compound & symmetry & system & functional & remark & result & lab value \\
\hline
BiAuO3 & Ama2 & - & DFT-LDA & - & directionally averaged hole effective mass (harmonic mean) 0.921 mₑ & - \\
ScAgGe(10$\bar{1}$0) slab & P$\bar{6}$2m, #189 & 9.8 Å thick film & GGA-PBEsol & - & electronic density of states near the Fermi level (within about 0.2 eV) 0.609 states/eV per atom & - \\
FeNiB$_{2}$(010) slab & P2$_{1}$/m, #11 & 9.1 Å thick film & r²SCAN & doubtful: it includes the strain energy of another functional's geometry & surface energy γ 3.1 J/m² & - \\
hexagonal close-packed Pb(0001) slab & - & 8.8 Å thick film & PET-OMAD-S (machine-learned potential) & - & surface energy γ 0.3 J/m² & Pb (Fm-3m): mean surface energy = 0.61 J/m² \\
IrAl3 & Pm-3m & (111) surface, 11.1 Å film & MACE-MPA-0 (machine-learned potential) & - & surface energy γ 0.9 J/m² & - \\
HfZrCrN$_{3}$ & P3m1, #156 & - & GGA-PBEsol & - & electronic density of states near the Fermi level (within about 0.4 eV) 0.304 states/eV per atom; largest local magnetic moment (spin contribution) 2.064 Bohr magnetons & - \\
Na$_{4}$SnO$_{3}$ & P1, #1 & - & PBE+D3(BJ) & - & calculated largest spacing between adjacent energy levels near the Fermi level 1.876 eV; calculated gap between the highest occupied and lowest unoccupied levels 1.876 eV & - \\
D019 Fe3Ge & P63/mmc & (0001) surface, 4.2 Å film & GGA-PBEsol & - & magnetization M 1.7 μB per atom & - \\
LaLuO$_{3}$(11$\bar{2}$0) slab & P3m1, #156 & 3.8 Å thick film & HSE06@PBE & - & calculated minimum vertical band gap 4.607 eV & bulk LaLuO3 (perovskite, Pnma): optical gap = 5.6 eV \\
Ta & Im$\bar{3}$m, #229 & - & GGA-PBEsol & - & volume per atom 18 Å^3/atom & volume = 18.01 Å³/atom (diffraction) \\
PtPdGeSi(010) slab & Pmc2$_{1}$, #26 & 18.3 Å thick film & revPBE & - & electronic density of states near the Fermi level (within about 0.2 eV) 0.320 states/eV per atom & - \\
CrCl3 & C2/m & sheet, 1 layer & HSE & - & largest local magnetic moment (spin contribution) 3.003 Bohr magnetons & - \\
ZrTiVN$_{3}$ & P3m1, #156 & - & MACE-MPA-0 (machine-learned potential) & without LO-TO splitting & ω$_{max}$(Γ) 503 cm⁻¹ & - \\
FeB-type YNi & Pnma & (010) surface, 4.1 Å film & revPBE & doubtful & electronic density of states near the Fermi level (within about 0.2 eV) 0.507 states/eV per atom & - \\
Sc$_{2}$SeTe$_{2}$ & R3m, #160 & - & PBE+D3(BJ) & - & volume per atom 27 Å^3/atom & - \\
Si$_{2}$GeSn(11$\bar{2}$0) slab & P3m1, #156 & 6.1 Å film with H-terminated surfaces & GGA-PBEsol & - & distance between the slab's top and bottom atomic planes, not counting H 4.287 angstrom; shortest distance between non-H atoms 2.352 angstrom & - \\
BO$_{2}$N & Pmm2, #25 & two-dimensional structure, 2-layer slab & PBE+D4 & doubtful & WF 7.6 eV & - \\
SnSi2 & Imma & (100) surface, 8.1 Å film, hydrogen-capped & GGA-PBEsol & - & electron affinity χ 3.8 eV & - \\
In$_{2}$GaAlO$_{6}$ & P$\bar{6}$m2, #187 & point defect Sn$_\text{Al}$, 1-in-4 replacement & GGA-PBE & - & substitution energy E$_{sub}$ 4.6 eV & - \\
SnSi5C6 & P3m1 & neutral Si vacancy (site 1 of 5), 36-atom cell & GGA-PBE & - & average outward displacement of the defect's nearest neighbors 0.339 angstrom; largest host-atom relaxation distance 0.389 angstrom & - \\
trigonal Te & - & point defect Bi$_\text{Te}$, 1-in-27 replacement & GGA-PBEsol & doubtful & substitution energy E$_{sub}$ -0.1 eV & - \\
ThIrGa & P31m, #157 & point defect V$_\text{Th}^{0}$, 27-atom supercell & r²SCAN & - & electronic density of states near the Fermi level (within about 0.4 eV) 0.645 states/eV per atom & - \\
PtNi$_{3}$Si$_{4}$ & Pmc2$_{1}$, #26 & point defect Ni$_\text{Si}^{0}$ (site 3 of 4), 32-atom supercell & GGA-PBE & - & electronic density of states near the Fermi level (within about 0.4 eV) 0.360 states/eV per atom & - \\
NbW$_{2}$(100) slab & I4/mmm, #139 & 6.4 Å thick film & GGA-PBE & - & surface energy γ 3.5 J/m² & - \\
GeSiCSn(11$\bar{2}$0) slab & R3m, #160 & 3.8 Å thick film & GGA-PBE & - & electron affinity χ 4.0 eV & - \\
InVSe$_{4}$ & P2/m, #10 & - & PBE+D3(BJ) & - & electronic density of states near the Fermi level (within about 0.2 eV) 0.551 states/eV per atom; DOS spin polarization near E$_{F}$ 29.82 %; largest local magnetic moment (spin contribution) 0.614 Bohr magnetons & - \\
AlN(110) slab & Fm$\bar{3}$m, #225 & 15.7 Å thick film & GGA-PBEsol & - & electron affinity χ 3.4 eV & AlN (wurtzite, P63mc): electron affinity = 1.9 eV (298 K) \\
AgCdSb$_{3}$ & I4mm, #107 & two-dimensional structure, 2-layer slab & DFT-LDA & - & electronic density of states near the Fermi level (within about 0.2 eV) 0.433 states/eV per atom & - \\
Co$_{2}$ZrSi$_{2}$(100) slab & I4/mmm, #139 & 5.6 Å thick film & GGA-PBE & - & electronic density of states near the Fermi level (within about 0.2 eV) 1.044 states/eV per atom & - \\
YInScAlN$_{4}$ & Cm, #8 & - & r²SCAN & doubtful: it includes the strain energy of another functional's geometry & ΔE$_{mix}$ vs. Cm In$_{2}$ScAlN$_{4}$ and Cm Y$_{2}$ScAlN$_{4}$ 32.23 meV per atom & - \\
FeCoB & Ima2, #46 & +1.5% (001) epitaxial strain, {100} in tetragonal indexing & GGA-PBEsol & - & unit-cell edge length a 4.211 angstrom; cell parameter along the b axis 5.050 angstrom; lattice constant c 4.908 angstrom & - \\
Hf$_{5}$C$_{3}$N$_{2}$ & C2/m, #12 & point defect S$_\text{C}$ (site 1 of 2), 1-in-9 replacement & r²SCAN & - & unit-cell edge length a 5.687 angstrom; cell parameter along the b axis 3.284 angstrom; lattice constant c 13.49 angstrom; mean distance between the dopant and its 6 nearest neighbours 2.509 angstrom; lattice volume change on a per-atom basis 2.499 % & - \\